Simulation summary

Mn₂AlGe (I4mm), +2% uniaxial strain parallel to [110]
functional: DFT (LDA)
lowest optical phonon at the zone centre (negative if imaginary): 105.8 cm⁻¹

beta-Mg₂V₂O₇
functional: DFT (r2SCAN)
lowest optical phonon at the zone centre (negative if imaginary): 68.68 cm⁻¹
mean electronic relative permittivity: 3.760
long-wavelength refractive index (mean over directions): 1.939

CaMg2Bi2 (P-3m1), at 0.5 GPa
functional: DFT (r2SCAN)
lowest optical phonon at the zone centre (negative if imaginary): 59.45 cm⁻¹
mean lattice thermal conductivity at 300 K: 5.339 W/(m K)
lattice thermal conductivity across the c axis at 300 K: 5.330 W/(m K)
lattice thermal conductivity along the c axis at 300 K: 5.358 W/(m K)
mean lattice thermal conductivity at 300 K with a single isotope of each element: 5.370 W/(m K)
experimental value: CaMg2Bi2 (P-3m1) at ambient pressure: thermal conductivity = 2.91 W/(m K) (polycrystal, 295 K, less the electrons' part, measured total less Wiedemann-Franz electronic part); CaMg2Bi2 (P-3m1) at ambient pressure: thermal conductivity = 2.9 W/(m K) (polycrystal, 302 K, less the electrons' part)

BaSr₃O₄ (Pm3̄m), biaxial ε∥ = +2%, (001) plane
functional: LDA+SOC
lowest optical phonon at the zone centre (negative if imaginary): -29.82 cm⁻¹

Sr₂Bi₂O₂S₃ (C2/m)
functional: MACE-MPA-0 (machine-learned potential)
lowest optical phonon at the zone centre (negative if imaginary): 48.33 cm⁻¹

Zn₂GeO₄ (Cmmm)
functional: MACE-MPA-0 (machine-learned potential)
lowest optical phonon at the zone centre (negative if imaginary): 66.28 cm⁻¹

BaNi₂Pb₂O₇ (I4/mmm), lattice fixed to that of BaNi₂Sn₂O₇
functional: SevenNet-0 (machine-learned potential)
lowest optical phonon at the zone centre (negative if imaginary): 68.52 cm⁻¹

PdPt2Bi2 (R-3m), +2% biaxial strain in the (0001) plane, other dimensions held
functional: DFT (r2SCAN)
lowest optical phonon at the zone centre (negative if imaginary): 64.87 cm⁻¹

Cd4S2SeTe (R3m)
functional: BEEF-vdW
lowest optical phonon at the zone centre (negative if imaginary): 22.60 cm⁻¹

RaAlO₆I (P312)
functional: DFT (r2SCAN)
lowest optical phonon at the zone centre (negative if imaginary): 79.71 cm⁻¹
mean electronic relative permittivity: 3.111
long-wavelength refractive index (mean over directions): 1.764
birefringence (extraordinary less ordinary index): -0.048

Si3C2 (Cm)
functional: DFT (PBEsol)
lowest optical phonon at the zone centre (negative if imaginary): 153.2 cm⁻¹

Cu2CdSnSeSTe2 (Cm)
functional: DFT (PBEsol)
lowest optical phonon at the zone centre (negative if imaginary): 43.79 cm⁻¹

SrPtCuZn (R3m)
functional: hybrid DFT (HSE06)
lowest optical phonon at the zone centre (negative if imaginary): 68.94 cm⁻¹

Sn₂Te₃ (R3̄m)
functional: DFT (LDA)
lowest optical phonon at the zone centre (negative if imaginary): 48.75 cm⁻¹

Li2ThSnSe4 (P2/m)
functional: PET-OMat-S+D3(BJ) (machine-learned potential)
lowest optical phonon at the zone centre (negative if imaginary): 43.23 cm⁻¹

CsRbS₂ (Pmc2₁)
functional: PET-OMAD-S+D3(BJ) (machine-learned potential)
lowest optical phonon at the zone centre (negative if imaginary): 35.69 cm⁻¹

Co₂Ir (P6̄m2)
functional: DFT (PBEsol)
remark: not the ground state
lowest optical phonon at the zone centre (negative if imaginary): 64.08 cm⁻¹

Rb₂CaCdAs₂ (P4̄m2)
functional: PET-MAD-S 1.6 (machine-learned potential)
lowest optical phonon at the zone centre (negative if imaginary): 63.28 cm⁻¹
mean lattice thermal conductivity at 300 K: 1.314 W/(m K)
lattice thermal conductivity across the c axis at 300 K: 1.515 W/(m K)
lattice thermal conductivity along the c axis at 300 K: 0.913 W/(m K)
mean lattice thermal conductivity at 300 K with a single isotope of each element: 1.327 W/(m K)

ScCoFeGe₂ (I4̄m2)
functional: hybrid DFT (HSE06)
lowest optical phonon at the zone centre (negative if imaginary): 135.2 cm⁻¹

MgBi2HfO6 (R3), +3% shear strain between [11-20] and [0001]
functional: hybrid DFT (HSE06)
lowest optical phonon at the zone centre (negative if imaginary): 67.83 cm⁻¹

CaYRu₂Si₂ (P4mm)
functional: DFT (PBEsol)
lowest optical phonon at the zone centre (negative if imaginary): 129.8 cm⁻¹
resistivity from phonons at 300 K (in the basal plane): 38.05 μΩ cm
resistivity from phonons at 300 K (along c): 61.42 μΩ cm
electron-phonon coupling constant λ: 0.296
electrons' mean free path at 300 K: 4.799 nm

Sc₂InAlN₄ (C2/m), -1.6% uniaxial strain parallel to [100]
functional: PET-MAD-S 1.6 (machine-learned potential)
lowest optical phonon at the zone centre (negative if imaginary): 175.8 cm⁻¹

SrAl₂O₄ (C2), biaxial ε∥ = -1.5%, (010) plane
functional: DFT (PBEsol)
lowest optical phonon at the zone centre (negative if imaginary): 57.51 cm⁻¹
mean electronic relative permittivity: 2.977
long-wavelength refractive index (mean over directions): 1.725
experimental value: unstrained SrAl2O4 (P21): refractive index = 1.663 (at 589 nm, greatest principal value)

TiZrSnS₆ (Cm)
functional: rVV10
lowest optical phonon at the zone centre (negative if imaginary): -60.97 cm⁻¹

MoIr₅ (Cmmm)
functional: MACE-MPA-0 (machine-learned potential)
lowest optical phonon at the zone centre (negative if imaginary): 99.56 cm⁻¹

baddeleyite-type TiO₂, +3% biaxial strain parallel to (001), zero out-of-plane strain
functional: hybrid DFT (HSE06)
lowest optical phonon at the zone centre (negative if imaginary): 111.1 cm⁻¹

Na₂Hf₂O₅ (C2/m), +0.75% uniaxial strain parallel to [100]
functional: DFT (r2SCAN)
lowest optical phonon at the zone centre (negative if imaginary): 40.70 cm⁻¹
mean electronic relative permittivity: 2.890
long-wavelength refractive index (mean over directions): 1.700

Ca4P2ClBr (P2/m)
functional: DFT (r2SCAN)
lowest optical phonon at the zone centre (negative if imaginary): 75.51 cm⁻¹
mean electronic relative permittivity: 4.989
long-wavelength refractive index (mean over directions): 2.234

Al₃GaO₆ (Pc), -1% uniaxial strain parallel to [010]
functional: DFT (r2SCAN)
lowest optical phonon at the zone centre (negative if imaginary): 173.5 cm⁻¹
mean electronic relative permittivity: 3.427
long-wavelength refractive index (mean over directions): 1.851

Rh₄NiIrAl₆ (I4/mmm)
functional: PET-OMat-S (machine-learned potential)
lowest optical phonon at the zone centre (negative if imaginary): 100.9 cm⁻¹

Nb₂RuAg (P4/mmm)
functional: PET-OMat-S (machine-learned potential)
lowest optical phonon at the zone centre (negative if imaginary): 109.3 cm⁻¹

anti-ReO3-type Na₃N
functional: HISS
lowest optical phonon at the zone centre (negative if imaginary): 106.6 cm⁻¹